1. tetragonal W₅Mo (space group P4/mmm): PET-MAD-S 1.6 (machine-learned potential) heat of formation 0.00 eV per atom
2. tetragonal SrTiO3 (space group I4/mcm), at 3 GPa: HSE me* 0.57 mₑ; vs experiment: SrTiO3 (I4/mcm) at ambient pressure: electron mass = 1.5 m_e (single crystal, quantum oscillations)
3. rhombohedral Cs₂Rb₂HgSb₂ (space group R3̄m), (0001) plane strained biaxially by +1%: r²SCAN hole effective mass (harmonic mean over directions) 1.293 mₑ, elastic strain energy 0.651 meV/atom, average in-plane stress (σxx + σyy)/2 (tensile > 0) 0.212 GPa
4. orthorhombic germanium selenide: GGA-PBEsol computed lowest direct band-gap energy E_dir 0.770 eV; vs experiment: smallest direct gap = 1.15 eV (single crystal, room-temperature absorption)
5. rhombohedral Pt₃Cu₄ (space group R3m), (0001) plane strained biaxially by -1%: HSE12s computed VBM–CBM gap 0.00 eV
6. tetragonal barium molybdate, +3% uniaxial deformation along [100]: PET-MAD-S 1.6 (machine-learned potential) volume 16.9 Å3/atom; vs experiment: unstrained BaMoO4 (I41/a): volume = 16.67 Å³/atom (298 K, diffraction)
7. orthorhombic Ag₂Al (space group Cmcm): r²SCAN bulk modulus K 108 GPa
8. H2Ca2O3 (space group P-3m1), +0.8% uniaxial strain along [11-20]: rev-vdW-DF2 median of the energy distribution of optical transitions 9.452 eV, elastic strain energy 0.186 meV/atom, axial stress under uniaxial loading (tensile positive) 0.885 GPa
9. orthorhombic C₃H₃BrO₂ (space group Cmc2₁), P = 1 GPa: PBEsol+D4 hole effective mass (harmonic mean over directions) 3.911 mₑ
10. monoclinic Fe₂CoNi₈ (space group C2/m): GGA-PBEsol volume 10.5 Å3/atom
11. Ba4SbAsBr2 (space group I-4m2): r²SCAN ΘD (elastic) 176.8 K
12. cubic Ti₃Si (space group Fm3̄m): r²SCAN+SOC net magnetic moment μ 0.45 μB/atom
13. Ti2VSSe5 (space group P3m1): MS2 DOS within ~0.2 eV of EF 0.335 states/eV per atom, spin polarisation near the Fermi level 50.02 %, largest atomic spin magnetic moment 1.343 μB
14. orthorhombic carbon tetrabromide (space group Cmc2₁): optB88-vdW computed VBM–CBM gap 2.08 eV
15. orthorhombic PbGd₂NiO₅ (space group Immm): HSE largest atomic spin magnetic moment 6.849 μB
16. orthorhombic Ti₄RuCu₃ (space group Pmm2): GGA-PBEsol volume 14.0 Å3/atom
17. cubic Sr₂RuAlO₆ (space group Fm3̄m), (001) plane strained biaxially by +2%: BLYP (remark: not the ground state) net magnetic moment μ 0.25 μB/atom
18. monoclinic CsTaI₆ (space group C2/m): HSE computed VBM–CBM gap 1.86 eV
19. orthorhombic CoAu₃In₃Sn (space group Pmm2), FM ordering: DFT-LDA net magnetic moment μ 0.06 μB/atom
20. trigonal V₂W₄C₃N₃ (space group P3m1): HSE heat of formation -0.40 eV per atom
21. trigonal SrTlO₆I (space group P312): MS2 (remark: doubtful) hole effective mass (harmonic mean over directions) 7.896 mₑ
22. orthorhombic Cu₂GeSe₂Te (space group Imm2): r²SCAN-L (remark: doubtful: it includes the strain energy of another functional's geometry) heat of formation -0.21 eV per atom
23. U2CoPtGa (space group Pmc21): GGA-PBEsol DOS within ~0.2 eV of EF 1.681 states/eV per atom, spin polarisation near the Fermi level 6.84 %, largest atomic spin magnetic moment 0.333 μB
24. monoclinic Ba₃CoC₄ (space group C2/m): r²SCAN mass density 5.154 g/cm³, average nearest-neighbor distance 1.968 Å, cell length a 17.05 Å, lattice parameter b 4.088 Å, angle between the a and c axes of the conventional cell 99.11 °, first-shell ⟨d⟩ at the Ba site 3.164 Å